Crystal & Symmetry & System & Functional & Remark & Result & expt. \\
\hline
ζ-niobium pentoxide & - & Sc_{Nb} center, substituted fraction x = 1/8 & GGA-PBEsol & doubtful & calculated widest gap near the Fermi level 2.354 eV & undoped Nb2O5 (Pbam): band gap 3.35 eV (powder, diffuse reflectance) \\
In3GaN4 & I-42m, #121 & neutral H_{i} center, 32-atom supercell & HSE & - & calculated widest gap near the Fermi level 0.765 eV; calculated gap between filled and empty levels 0.000 eV & - \\
Cs2Mn3Se4 & Ibam, #72 & neutral V_{Mn} center (site 1 of 2), 36-atom supercell & HSE & not the ground state & calculated widest gap near the Fermi level 2.064 eV; net spin moment of the cell 53 μB; largest spin moment on one atom 4.503 μB & - \\
bismuth tetratitanate (Bi2Ti4O11) & P-1, #2 & Se_{O} center (site 5 of 6), substituted fraction x = 1/22 & DSH & doubtful: the cells may differ in a second way, such as a distortion that only some of them made, so their differences needn't come from the stated change & calculated widest gap near the Fermi level 3.873 eV; calculated gap between filled and empty levels 3.873 eV & undoped Bi2Ti4O11 (monoclinic, C2/c): optical gap 3.24 eV (powder, UV-Vis diffuse reflectance) \\